Simulation summary

* ScSF (space group P4/nmm), no spin: GGA-PBE modulus of rigidity 56 GPa, elastic modulus 144 GPa
* BaK₂O₂ (space group P3̄m1): r²SCAN magnetic moment 0.00 μB/atom
* KF (space group Fm-3m): HSE magnetic moment 0.00 μB/atom
* CoNiLiO₄ (space group P4₁22): r²SCAN+U density ρ 4.99 g/cm3
* LiNiB (space group P6222): r²SCAN formation enthalpy -0.27 eV atom⁻¹
* rock-salt LaS: GGA-PBE V/N 25.4 Å³/atom; vs experimental value: volume 25.08 Å³/atom (diffraction)
* MoBa₃O₆ (space group P1̄): r²SCAN formation enthalpy -2.78 eV atom⁻¹
* Ti3Fe2Co2Sn (space group R-3m): GGA-PBEsol formation enthalpy -0.42 eV atom⁻¹